According to MACE-MPA-0 (machine-learned potential), TaNbN2 (space group Imm2) (1 + 1 superlattice) has an atomic volume of 11.0 Å³/atom.

At the DFT (PBEsol) level, InGa3As4 (space group Pmm2) shows an atomic volume of 24.0 Å³/atom.

According to SevenNet-l3i5 (machine-learned potential), Ca₂ScReO₆ (space group Fm3̄m) has an atomic volume of 12.8 Å³/atom.

At the DFT (PBEsol) level, ZrWN₂ (space group P6̄m2) (4/4 superlattice) shows an atomic volume of 11.0 Å³/atom.

According to PBE+D3, GaP (space group R-3m) has an atomic volume of 21.0 Å³/atom. In experiments on GaP (F-43m), the volume is 20.24 Å³/atom (diffraction).

At the PET-OMat-S+D3(BJ) (machine-learned potential) level, ZrS₂ (space group P3̄m1) shows an atomic volume of 21.8 Å³/atom.

At the DFT (PBEsol) level, Zr₂NiPtGe₂ (space group P4̄m2) (1/1 superlattice) shows an atomic volume of 17.9 Å³/atom.

At the MACE-MPA-0 (machine-learned potential) level, Ga3As2Sb (space group I-4m2) shows an atomic volume of 25.7 Å³/atom.

According to DFT (PBEsol), HfTiSiGe (space group Pmma) (2/2 superlattice) has an atomic volume of 16.3 Å³/atom.

According to DFT (r2SCAN), Co₂Ni₂SiGe₃ (space group Pm) (1/1 superlattice) has an atomic volume of 12.7 Å³/atom.

At the MACE-MPA-0 (machine-learned potential) level, SiGeO₄ (space group F4̄3m) (1/1 superlattice) shows an atomic volume of 19.2 Å³/atom.

At the DFT (r2SCAN) level, Zr₂MoWGe₄Si₄ (space group Pmc2₁) (2/2 superlattice) shows an atomic volume of 15.7 Å³/atom.

According to MACE-MPA-0 (machine-learned potential), SrSe₂ (space group I4/mmm) has an atomic volume of 31.8 Å³/atom.

According to DFT (PBE), MgCdGe₂As₄ (space group I4̄) (1/1 superlattice) has an atomic volume of 25.8 Å³/atom.

At the DFT (PBEsol) level, BaAsBr (space group Cc) shows an atomic volume of 33.2 Å³/atom.

According to MACE-MPA-0 (machine-learned potential), Sb3AlAs4 (space group Pmm2) has an atomic volume of 26.0 Å³/atom.

According to BLYP, KNaTaNbO₆ (space group R3) (2/2 superlattice) (remark: doubtful) has an atomic volume of 13.3 Å³/atom.

According to MACE-MPA-0+D3(BJ) (machine-learned potential), NaLiTaNbO₆ (space group R3) (2/2 superlattice) has an atomic volume of 11.5 Å³/atom.

According to PBEsol+D3(BJ), K₂ClI (space group R3̄m) has an atomic volume of 33.7 Å³/atom.

According to GFN1-xTB (tight binding), 1T-TiS₂ (remark: doubtful: it relaxed to a cell whose proportions differ from the given one's by over 8%) has an atomic volume of 17.3 Å³/atom. Experimentally, TiS2 (P-3m1) has a volume of 18.96 Å³/atom (diffraction).

According to DFT (PBE), Ga₂PAs (space group Pmn2₁) has an atomic volume of 22.2 Å³/atom.

According to DFT (PBE), Cd₂MgZnSeTe₃ (space group Pmm2) (2/2 superlattice) has an atomic volume of 32.3 Å³/atom.

At the PET-OMat-S (machine-learned potential) level, wurtzite AlAs shows an atomic volume of 23.6 Å³/atom. When AlAs (F-43m) is measured, the volume is 22.67 Å³/atom (diffraction).

According to GFN1-xTB (tight binding), GaAlP₂ (space group P4̄m2) has an atomic volume of 21.9 Å³/atom.